vdW-DF-C09 gives the (100) surface of rubidium palladium phosphide (Rb2PdP2) (space group Cmcm, No. 63) (13.0-Å-thick slab) a calculated band gap of 0.80 eV.
BLYP gives MgLaZnIn2 (space group I-4m2) a calculated band gap of 0.00 eV.
HSEsol predicts that the (311) surface of calcium fluoride (CaF2) (space group Fm-3m, No. 225) (4.9-Å-thick slab) has a calculated band gap of 7.08 eV. Measurements on bulk CaF2 (Fm-3m) find an optical gap of 11.11 eV (single crystal, synchrotron normal-incidence reflectance).
HSE12s gives Co3PdSiGe3 (space group Cm, No. 8) a calculated band gap of 0.00 eV.
HSE06 predicts that the (001) surface of Ta8Au (space group I4/mmm) (3.4 Å film) has a calculated band gap of 0.00 eV.
HSE06 predicts that the (100) surface of Y5SiSe4 (space group I4/m) (13.6 Å film) has a calculated band gap of 0.00 eV.
HSE06 gives the (11-20) surface of ZnAl4As4Se (space group R3m) (6.0 Å film) a calculated band gap of 1.04 eV.
HSEsol predicts that the (100) surface of copper tantalum oxide (CuTa2O6) (space group Imm2, No. 44) (8.5-Å-thick slab) has a calculated band gap of 2.77 eV. When bulk CuTa2O6 (phase not stated) is measured, the band gap is 2.4 eV (approximate).
HSE06 gives a (010)-oriented ordered Sc0.5Ga0.25Al0.25N surface (space group C2/m, No. 12) (7.7-Å-thick slab) a calculated band gap of 2.08 eV.
HISS predicts that the (110) surface of NbRuNiAl intermetallic (space group F-43m, No. 216) (10.7-Å-thick slab) has a calculated band gap of 0.00 eV.
HSE06+D3 predicts that niobium vanadium oxide (Nb3VO10) (space group Pm, No. 6) has a calculated band gap of 3.34 eV.
HISS+SOC predicts that a 2D form of zirconium tantalum selenide (Zr2TaSe6) (space group R-3, No. 148) (2 layers thick) has a calculated band gap of 0.00 eV.
HSE12 predicts that the (001) surface of scandium indium nitride (Sc2InN) (space group Cmcm, No. 63) (6.7-Å-thick slab) has a calculated band gap of 0.00 eV.
r²SCAN gives a (010)-oriented ordered Cd0.5Zn0.5O surface (space group Pna2_1, No. 33) (13.7-Å-thick slab) a calculated band gap of 0.89 eV.
r²SCAN predicts that the (110) surface of gold antimonide (AuSb) (space group Fm-3m, No. 225) (10.0-Å-thick slab) has a calculated band gap of 0.00 eV.
HSE06 gives the (10-10) surface of TiPd2In (space group P63/mmc) (11.4 Å film) a calculated band gap of 0.00 eV.
SOGGA predicts that the (100) surface of vanadium carbide (V3C) (space group Pnma, No. 62) (8.2-Å-thick slab) has a calculated band gap of 0.00 eV.
PBEsol predicts that the (100) surface of TiRh2Sn (space group I4/mmm) (8.2 Å film) has a calculated band gap of 0.00 eV.
PBEsol gives HgMgSe2 (space group I-42d) a calculated band gap of 0.72 eV.
r²SCAN predicts that the (101) surface of titanium gallium antimonide (Ti5GaSb2) (space group I4/mcm, No. 140) (6.9-Å-thick slab) has a calculated band gap of 0.00 eV.
r²SCAN gives a (110)-oriented Mo4BSi surface (space group P4/mcc, No. 124) (8.1-Å-thick slab) a calculated band gap of 0.00 eV.
vdW-DF-C09 gives the (010) surface of barium calcium silver sulfide (Ba2CaAg2S4) (space group C2/m, No. 12) (8.1-Å-thick slab) a calculated band gap of 1.28 eV.
r²SCAN gives a (001) film of Ba4InO (about 9 Å thick (on the ordered crystal's own axes), with Ca for the outermost Ba) a calculated band gap of 0.00 eV.
vdW-DF2 gives Sn3TaS6Se2 (space group Pm, No. 6) a calculated band gap of 0.00 eV.